| formula | space group | functional | remark | net spin moment [Bohr magnetons per atom] | experimental value |
|---|---|---|---|---|---|
| MgGeAs2 | #33 | r2SCAN+rVV10 | - | 0.0 | - |
| PbGa4LiAs3 | #215 | r2SCAN meta-GGA | - | 0.0 | - |
| CuTiS2 | R3m | r2SCAN+rVV10 | the magnetic order is undecided | 0.1 | - |
| CuLiO2 | #227 | HSE06 hybrid DFT | - | 0.5 | - |
| Ta5ZrC2 | #12 | r2SCAN meta-GGA | - | 0.0 | - |
| tetrataenite (NiFe) | - | r2SCAN meta-GGA | - | 1.8 | Fe0.5Ni0.5 (alloy, Fm-3m): saturation moment per atom = 1.69 μB (experimental value quoted from Swartzendruber et al.) |
| NiBe2 | Cmcm | r2SCAN meta-GGA | - | 0.0 | - |
| ZrPd2CoO6 | #2 | r2SCAN meta-GGA | - | 0.0 | - |
| YFe2GeC | Cmcm | r2SCAN meta-GGA | - | 0.0 | - |
| YCr2As3 | Cmcm | r2SCAN+rVV10 | - | 0.0 | - |
| Be7Mn2O11 | P21 | HSE06 hybrid DFT | - | 0.0 | - |
| Sc3BiO6 | #54 | r2SCAN+rVV10 | - | 0.0 | - |
| LaMnRhO4 | P21 | r2SCAN+U | - | 0.0 | - |
| HfBa3O5 | #12 | r2SCAN meta-GGA | - | 0.0 | - |
| Tl2SiTeO6 | #163 | r2SCAN+rVV10 | - | 0.0 | - |
| (CH3F)2(Cl2) | #12 | rev-vdW-DF2 | - | 0.0 | - |
| MgSc2TaS6 | Imma | r2SCAN+rVV10 | - | 0.0 | - |
| InSb-I | - | r2SCAN meta-GGA | - | 0.0 | - |
| V2NaO5 | #59 | r2SCAN+U | - | 0.0 | - |
| RuBaO4 | #14 | r2SCAN meta-GGA | - | 0.0 | - |
| AgNiCa2 | #12 | r2SCAN meta-GGA | the magnetic order is undecided | 0.0 | - |
| ZrTi2S6 | P-31m | rev-vdW-DF2 | - | 0.0 | - |
| MoCa | #129 | r2SCAN meta-GGA | - | 0.0 | - |
| Bi2AgNaCs4 | #12 | r2SCAN meta-GGA | - | 0.0 | - |
| Mn5MoC2 | #65 | r2SCAN meta-GGA | - | 1.1 | - |
| V3NbO4 | #99 | HSE06 hybrid DFT | - | 0.0 | - |
| CrIn2O3 | #193 | r2SCAN+U | - | 0.3 | - |
| LiNb2VRh4Sb3Te | P-42m | r2SCAN meta-GGA | - | 0.1 | - |
| Ba7Ru3Nb4O21 | R3 | r2SCAN meta-GGA | the magnetic order is undecided | 0.1 | - |
| BiSe3 | #162 | r2SCAN+D4 | - | 0.0 | - |
| Cu2Se3 | #36 | r2SCAN+rVV10 | - | 0.0 | - |
| Mo4Te3 | #66 | r2SCAN+rVV10 | - | 0.0 | - |